First-principles data

Crystal  Space group  Case  lab value  Functional  Result
trigonal Te  P3121  -1% biaxial strain in the (0001) plane  unstrained Te (P3121): volume 34.00 Å³/atom (diffraction)  PET-MAD-S 1.6 (machine-learned potential)  V/N 36 A^3/atom
CdHgZn2S4  P3m1, No. 156  -  -  DFT-r2SCAN  calculated E_g 1.1 eV
ZrReS3Te  P3m1, No. 156  +2.4% equibiaxial strain in (0001)  -  DFT (LDA)  density of states within about 0.2 eV of the Fermi energy 0.736 states/eV per atom
In2AlAs2Sb  Imm2  -  -  PBE+D3  V/N 29 A^3/atom
SrMnSb2  I-4m2  at 8 GPa  -  DFT-r2SCAN  V/N 25 A^3/atom
PF4Br  P4/nmm, No. 129  keeping the PF4I lattice  -  DFT-PBE  effective mass of electrons 0.67 m_e
Cs2RbPb3I9  P-3m1, No. 164  -  -  DFT-r2SCAN  formation energy -1.3 eV per atom
GaAl2P3  I-4m2, No. 119  -  -  DFT (LDA)  single-crystal elastic constant C33 135.6 GPa; single-crystal elastic constant C44 65.69 GPa